Compound & Space group & Case & Functional & Remark & Result & measured \\
\hline
trigonal Mg₂H₂O₃ & #164 & freestanding sheet, 2-layer slab & DFT (LDA) & - & electron affinity χ 1.11 eV & - \\
wurtzite zinc monoxide & #186 & neutral interstitial Li atom (Liᵢ), simulation box of 36 atoms & DFT-PBE & - & maximum host-atom displacement Δr_max 0.151 Å & - \\
HfO2 & Pca21 & (100) surface, 7.8 Å film & DFT-r2SCAN & - & ionization potential (IP) 7.46 eV & - \\
trigonal MoHfCN & #156 & substitutional Zr on the Hf site (Zr_Hf), 1 out of 9 & DFT-PBEsol & - & mean density of states in a window of roughly ±0.4 eV centred on E_F 0.368 states/eV per atom & - \\
monoclinic Ga₅InP₃As₃ & #8 & - & DFT-PBEsol & - & average volume per atom 22.2 Å^3/atom & - \\
trigonal lanthanum oxyselenide & #164 & (112̄0) surface, 6.1 Å slab & PBE+D3(BJ) & - & ionization potential (IP) 3.83 eV & - \\
orthorhombic WNbCN & #25 & neutral vacant C site (Va_C), simulation box of 32 atoms & DFT-r2SCAN & - & mean density of states in a window of roughly ±0.4 eV centred on E_F 0.203 states/eV per atom & - \\
tetragonal zirconium oxide & - & (100) surface, 7.2 Å slab & DFT-PBEsol & doubtful: the cells may differ in a second way, such as a distortion that only some of them made, so their differences needn't come from the stated change & ionization potential (IP) 6.07 eV & - \\
orthorhombic hafnium germanate & #65 & (100) surface, 6.5 Å slab & DFT-PBEsol & doubtful: it includes the strain energy of another functional's geometry & specific surface energy 0.81 J m⁻² & - \\
zinc-blende hafnium(IV) carbide & - & (110) surface, 3.6 Å slab & DFT-PBE & - & specific surface energy 1.91 J m⁻² & HfC (phase not stated): mean surface energy = 1.825 J/m² (1773 K, multiphase equilibrium) \\
rhombohedral SnSi₁₃ & #146 & neutral interstitial Xe atom (Xeᵢ), 42-atom host supercell, Si-rich regime & rVV10 & doubtful: it includes the strain energy of another functional's geometry & ΔE_f 7.49 eV & - \\
tetragonal BiNaCs₂F₆ & #123 & neutral native Bi interstitial (Biᵢ), 30-site supercell, all Δμ = 0 relative to the elemental phases & SevenNet-0 (machine-learned potential) & - & ΔE_f 3.20 eV & - \\
orthorhombic Al₂VSc & #47 & - & DFT-PBEsol & without LO-TO splitting & highest phonon wavenumber at q = 0 (without LO–TO splitting) 344 cm^-1 & - \\
chalcopyrite AgGaS2 & I-42d & (110) surface, 5.9 Å film & DFT-PBE & doubtful: it includes the strain energy of another functional's geometry & specific surface energy 0.36 J m⁻² & - \\
cubic elemental manganese & #225 & - & DFT-PBEsol & - & average volume per atom 10.4 Å^3/atom & Mn (I-43m): volume = 12.20 Å³/atom (diffraction) \\
orthorhombic tantalum(V) oxide & #65 & substitutional Mo on the Ta site (Mo_Ta), 1 out of 8 & vdW-DF2 & - & computed largest energy gap near the Fermi level 1.369 eV; computed HOMO-LUMO energy gap ΔE_HL 0.450 eV & undoped Ta2O5 (phase not stated): band gap = 4.0 eV (approximate) \\
trigonal ordered SnSe₀.₅S₁.₅ & #164 & freestanding sheet, 2-layer slab & r2SCAN+D3(BJ) & - & electron effective mass 0.37 m_0 & - \\
tetragonal BiPbAu₄ & #119 & substitutional In on the Bi site (In_Bi), -0.8% biaxial strain in the (001) plane, 1/4 doping & PET-OMat-S (machine-learned potential) & - & substitution energy E_sub -0.08 eV & - \\
ordered MoSe₀.₅S₀.₅Te & - & freestanding sheet & Stillinger-Weber (force field) & doubtful: the cell and its end members may not have kept one structure & ΔE_mix vs. isostructural 2D MoSTe and 2D MoSeTe 0.628 meV/atom & - \\
monoclinic ordered NaCl₀.₆Br₀.₄ & #12 & (100) surface, 9.1 Å slab & DFT-PBE & - & computed bandgap energy 4.34 eV & - \\
Al2CO & P-6m2 & (11-20) surface, 8.7 Å film & DFT-PBE & - & ionization potential (IP) 5.10 eV & - \\
trigonal NiFeMn & #156 & - & MACE-MPA-0 (machine-learned potential) & - & C44 70.95 GPa; Hill-averaged Poisson ratio 0.259; longitudinal wave speed c_L in a polycrystal 5.196 km s⁻¹; shear sound speed (polycrystalline) 2.965 km s⁻¹; θ_D from the mean sound velocity 439.4 K & - \\
tetragonal Pb₃MgO₄ & #107 & freestanding sheet, 1 monolayer & vdW-DF-C09 & - & cleaving energy 0.41 J m⁻² & - \\
PtHfS₄ & - & freestanding sheet & DFT-HSE06 & - & electron affinity χ 4.94 eV & - \\